[rSCAN] RbScTe2 (R-3m): calculated minimum direct band gap = 1.632 eV
[evGW0@r2SCAN] CsYIn2I4Br2 (P1), +2% uniaxial strain along [001], other dimensions held: calculated minimum direct band gap = 4.277 eV
[TASK] HfPtS4 (P-3m1): calculated minimum direct band gap = 1.990 eV
[HSE06+D3] alpha-nitrogen (N): calculated minimum direct band gap = 9.606 eV, structural energy difference relative to the Immm form = -3.99 meV atom⁻¹ [expt.: N2 (Pa-3): optical gap = 8.5 eV (film, 6 K, VUV absorption)]
[HSE] ScAl2N3 (P-6m2), +0.75% uniaxial strain along [1-100]: calculated minimum direct band gap = 3.706 eV, elastic strain energy = 0.221 meV atom⁻¹, applied uniaxial stress (σ > 0 for tension) = 1.311 GPa
[DD-RSH-CAM] Mg5SSe4 (Immm): calculated minimum direct band gap = 3.066 eV
[LAK] KLiMg2Bi2 (P4mm): calculated minimum direct band gap = 0.461 eV
[GGA-PBEsol] Sr4Sb2O (I4mm), +2% uniaxial strain along [001], other dimensions held: calculated minimum direct band gap = 1.023 eV
[r2SCANh] RbNaZn2Sb2 (P-3m1): calculated minimum direct band gap = 1.556 eV
[LDA+SOC] Ca2GeSiN4 (I-4): calculated minimum direct band gap = 3.688 eV
[GGA-PBEsol] yttrium niobate (YNbO4) (P2/c), +1.2% uniaxial strain along [100]: calculated minimum direct band gap = 3.734 eV [expt.: unstrained YNbO4 (monoclinic fergusonite, C2/c): band gap = 4.55 eV (powder, UV-vis diffuse reflectance)]
[HISS+SOC] Y2SiMoO8 (I-4), -1.2% biaxial strain in the (001) plane: calculated minimum direct band gap = 4.594 eV
[r²SCAN] RbKAlF5 (Pmmm), +4.5% shear strain between [010] and [100]: calculated minimum direct band gap = 7.333 eV
[MGGAC] AuIrSe2 (R-3m): calculated minimum direct band gap = 1.977 eV
[HSE] MgSb2 (Pna2_1): calculated minimum direct band gap = 1.790 eV
[HSE] NaBeAs (P4/nmm): calculated minimum direct band gap = 2.055 eV, hole effective mass mh* harmonically averaged over directions = 0.295 m₀
[evGW0@r2SCAN] YPdP (F-43m): calculated minimum direct band gap = 1.124 eV
[GGA-PBEsol] BeZnTe2 (P3m1): calculated minimum direct band gap = 1.823 eV
[revPBE0+SOC] Ga2PSb (R3m), +2.4% biaxial strain in the (0001) plane: calculated minimum direct band gap = 0.582 eV, elastic strain energy = 12.47 meV atom⁻¹, average in-plane stress (σxx + σyy)/2 (tensile > 0) = 3.222 GPa
[DFT-LDA] Lu3GaInN5 (Imm2): calculated minimum direct band gap = 0.628 eV
[HSE] ScInAl2N4 (P-4m2), +2.4% biaxial strain in the (001) plane, other dimensions held: calculated minimum direct band gap = 3.029 eV, elastic strain energy = 15.94 meV atom⁻¹, average in-plane stress (σxx + σyy)/2 (tensile > 0) = 8.329 GPa
[DFT-LDA] magnesium telluride (MgTe) (R-3m), -2% uniaxial strain along [11-20]: calculated minimum direct band gap = 2.064 eV [expt.: unstrained MgTe (F-43m): band gap = 3.6 eV]
[MVS] PbMgSnTe3 (Imm2): calculated minimum direct band gap = 1.216 eV
[r²SCAN] zincblende aluminum arsenide, +1% biaxial strain in the (111) plane: calculated minimum direct band gap = 2.413 eV [expt.: unstrained AlAs (F-43m): smallest direct gap = 3.0 eV (298 K)]